With PBEsol, we obtain for Ti3NbN2 (titanium niobium nitride) (space group Imm2) an average volume per atom of 13 Å³/atom.
Calculations on intermetallic Cu3Ti (space group Fm-3m) with OFR2 yield an average volume per atom of 12 Å³/atom.
Calculations on MgPb2I6 (magnesium lead iodide) (space group C2/m) (ε_[010] = -1.5%, uniaxial) with r2SCAN+D3(BJ) yield an average volume per atom of 40 Å³/atom.
Calculations on Ca3ZnO4 (calcium zinc oxide) (space group Cmmm) (ε_[001] = -0.8%, uniaxial) with PBEsol yield an average volume per atom of 13 Å³/atom.
Calculations on TiCoAuGa (space group I-4m2) (at 4 GPa) with r²SCAN yield an average volume per atom of 14 Å³/atom.
With PET-OMat-S (machine-learned potential), we obtain for ordered Hg0.5Cd0.5SnSb2 (space group I-4) an average volume per atom of 36 Å³/atom.
With AM05, we obtain for Sr2NbO4 (strontium niobium oxide) (space group I4/mmm) (pressure: 5 GPa) an average volume per atom of 14 Å³/atom.
Calculations on Ir4Mg4AlB (space group C2/m) with r²SCAN yield an average volume per atom of 16 Å³/atom.
Calculations on ordered In0.125Ga0.875Se0.75S0.25 (space group P3m1) (ε_[11-20] = -1%, uniaxial) with rVV10 yield an average volume per atom of 25 Å³/atom.
With r²SCAN, we obtain for Si5C (space group Imm2) (pressure: 6 GPa) an average volume per atom of 16 Å³/atom.
Calculations on SnSi6C (space group Pm) (-2.25% biaxial strain parallel to (100)) with WC yield an average volume per atom of 18 Å³/atom.
As measured, Ba5Nb4O15 (P-3m1) has a volume of 14.28 Å³/atom (298 K, diffraction). With r2SCAN+D3(BJ), we obtain for Ba5Nb4O15 (barium niobium oxide) (space group P-3m1) an average volume per atom of 14 Å³/atom.
Calculations on SnGeO4 (space group I-4m2) (-2.4% biaxial strain in the (001) plane) with SG4 yield an average volume per atom of 12 Å³/atom.
With HISS, we obtain for intermetallic WMnAl (space group I4mm) an average volume per atom of 13 Å³/atom.
With r²SCAN, we obtain for intermetallic AuInSn (space group P63mc) an average volume per atom of 24 Å³/atom.
With PBEsol, we obtain for FeSi4 (iron silicide) (space group Fmmm) an average volume per atom of 14 Å³/atom.
Calculations on intermetallic TiNb2Al9 (space group Fmmm) (pressure: 10 GPa) with r2SCAN+SOC yield an average volume per atom of 15 Å³/atom.
With GFN1-xTB (tight binding), we obtain for ordered GaP0.2As0.8 (space group I-4) an average volume per atom of 24 Å³/atom.
Calculations on MgZr3N (magnesium zirconium nitride) (space group Pm-3m) with r²SCAN yield an average volume per atom of 18 Å³/atom.
With r²SCAN, we obtain for double perovskite Cs2NaInBr6 an average volume per atom of 35 Å³/atom.
Calculations on Li2InI3 (lithium indium iodide) (space group P-4m2) (pressure: 4 GPa) with HSE06 yield an average volume per atom of 29 Å³/atom.
With r²SCAN, we obtain for intermetallic Mg4RhAg (space group P4/mmm) (pressure: 1.5 GPa) an average volume per atom of 18 Å³/atom.
With PET-OMAD-S+D3(BJ) (machine-learned potential), we obtain for BaCa2PSb (space group P4mm) an average volume per atom of 35 Å³/atom.
As measured, BaTiS3 (P63/mmc) has a volume of 22.92 Å³/atom (diffraction). With r²SCAN, we obtain for BaTiS3 (space group R-3c) an average volume per atom of 22 Å³/atom.